DFT results

formula	symmetry	case	expt.	functional	remark	result
orthorhombic CuCoCa₂O₄	Cmmm, No. 65	-	-	DFT (r2SCAN)	doubtful	magnetization M 0.25 μB/atom
monoclinic Ga₄Y	P2₁/m, No. 11	-	-	DFT-PBEsol	-	formation energy -0.46 eV/atom
monoclinic Ge₅Te₇	C2/m, No. 12	-	-	r2SCAN-L	doubtful: it includes the strain energy of another functional's geometry	formation energy 0.01 eV/atom
trigonal Cd₄S₂SeTe	P3m1, No. 156	under uniaxial strain of -3% in the [0001] direction	-	DFT (r2SCAN)	-	computed minimum vertical band gap 0.547 eV
trigonal Bi₂YLi₃	P-3m1, No. 164	-	-	rev-vdW-DF2	-	computed band-gap energy 0.00 eV
pyrite-type lithium superoxide	-	10 GPa	LiO2 (Fm-3m) at ambient pressure: volume 8.59 Å³/atom (diffraction)	PET-MAD-S 1.6 (machine-learned potential)	-	average volume per atom 8.0 Å^3/atom
Al4BPAs4	Imm2	on the lattice of Ga4BPAs4	-	evGW0@r2SCAN	-	computed band-gap energy 1.54 eV
tetragonal CoRh₂MgC	P4/mmm, No. 123	-	-	MS2	-	DOS within ~0.2 eV of E_F 0.358 states/eV per atom; spin polarization P close to the Fermi level -51.31 %; maximum local spin moment 1.175 μB
monoclinic SnSc₆GeS₄	C2/m, No. 12	-	-	DFT (r2SCAN)	-	average volume per atom 19.5 Å^3/atom
tetragonal In₂PAs	P-4m2, No. 115	-	-	DFT (LDA)	-	average volume per atom 25.9 Å^3/atom
monoclinic Cu₂SiSeS₂	Cc, No. 9	-	-	AM05	-	hole effective mass (harmonic mean over directions) 0.408 m_e
monoclinic Ag₅Se₂Cl	C2/m, No. 12	(001) biaxial strain, ε = +1.6%	-	vdW-DF-C09	-	hole effective mass (harmonic mean over directions) 0.688 m_e